Calculated properties

With PBEsol, we obtain for rhombohedral AuRbICl in No. 160 a harmonic mean of the directional hole effective masses of 1.537 m₀, an elastic stiffness c11 of 8.18 GPa, an elastic stiffness c12 of 6.64 GPa, an elastic stiffness c13 of 6.82 GPa and an elastic stiffness c33 of 14.48 GPa.
Calculations on monoclinic CdAg2GeSe3Te in No. 8 (+1.6% biaxial strain parallel to (010), zero out-of-plane strain) with r2SCAN yield a minimum optical phonon frequency ω_min at the Γ point (imaginary modes negative) of 30.71 cm-1.
Calculations on cubic CdSe in No. 216 ((111)-plane biaxial strain: -1.5%) with LDA yield a volume per atom of 27 Å^3/atom. Experimentally, unstrained CdSe (P63mc) has a volume of 28.05 Å³/atom (diffraction).
With r²SCAN+D3(BJ)-ATM, we obtain for monoclinic HgCd3Se2STe in No. 8 an electron band mass of 0.07 m₀.
With HSE12s, we obtain for tetragonal Al4PSb3 in No. 115 a computed VBM–CBM gap of 1.4 eV.
Calculations on NbNi6Ga in P4/mmm with LDA yield an average DOS within approximately ±0.2 eV of the Fermi level of 0.208 states/eV per atom.
Calculations on rhombohedral Be2HgCd2Te5 in No. 160 with vdW-DF-cx yield an electron band mass of 0.08 m₀.
Calculations on trigonal TiSi3C4 in No. 156 (pressurized to 5 GPa) with PET-OMAD-S (machine-learned potential) yield a mean phonon thermal conductivity κph at a temperature of 300 K of 138.5 W/(m·K), a lattice contribution to the thermal conductivity normal to the c axis at 300 K of 177.4 W/(m·K), a c-axis phonon thermal conductivity κph at T = 300 K of 60.51 W/(m·K) and a mean κ_lat of the monoisotopic crystal at T = 300 K of 156.7 W/(m·K).
Calculations on monoclinic TaRbSBr4 in No. 5 with optB88-vdW yield an electron band mass of 1.09 m₀.
With HSE06, we obtain for GaSb a volume per atom of 29 Å^3/atom.
With B3PW91, we obtain for MnSe in Pmc21 (on the lattice of MnS) a magnetic moment per atom of 0.0 μB/atom.
Calculations on trigonal Zn4Be4S7Se in No. 156 with PBEsol yield a low-frequency dielectric constant of 8.
With PBEsol, we obtain for cubic Zn2ZrY in No. 225 a minimum optical phonon frequency ω_min at the Γ point (imaginary modes negative) of 127.2 cm-1, an electron-phonon coupling constant λ of 0.595 and a conduction-electron mean free path at 300 K of 2.026 nm.
Calculations on VPt in P4/mmm with MACE-MPA-0 (machine-learned potential) yield a heat of formation of -0.6 eV per atom.
Calculations on Hf4AuSiC2 in P-6m2 with HSE06 yield a heat of formation of -0.8 eV per atom.
With r²SCAN+D4, we obtain for tetragonal ZnMgTe2 in No. 115 ((001)-plane biaxial strain: -2.25%) a volume per atom of 30 Å^3/atom.
With r²SCAN+rVV10, we obtain for Ba2MnO2Cl2 in I4/mmm (on the lattice of Sr2MnO2Cl2) a magnetic moment per atom of 0.7 μB/atom.
With LDA, we obtain for α-Bi ([1-100] axis strained uniaxially by +3%) (remark: doubtful: it relaxed to a cell whose proportions differ from the given one's by over 8%; without LO-TO splitting) a top zone-centre optical mode of 98 cm-1. Experiment gives unstrained Bi (rhombohedral, R-3m) a highest zone-centre phonon of 90 cm⁻¹ (single crystal, 300 K, Raman scattering).
With PET-MAD-S 1.6 (machine-learned potential), we obtain for tetragonal PtTeO4 in No. 82 a volume per atom of 15 Å^3/atom.
Calculations on cubic MoV in No. 221 with PBEsol+SOC yield a volume per atom of 14 Å^3/atom.
With PBEsol, we obtain for tetragonal NbHf2Ge in No. 123 a heat of formation of -0.4 eV per atom.
Calculations on hexagonal InTlThF6 in No. 174 ((0001)-plane biaxial strain: +3%) with N12 yield a computed VBM–CBM gap of 2.9 eV.
With LDA, we obtain for NiTa in P4/nmm (remark: without LO-TO splitting) a top zone-centre optical mode of 229 cm-1.
Calculations on orthorhombic Sb2S3 in No. 31 with PET-MAD-S 1.6+D3(BJ) (machine-learned potential) (remark: without LO-TO splitting) yield a top zone-centre optical mode of 334 cm-1.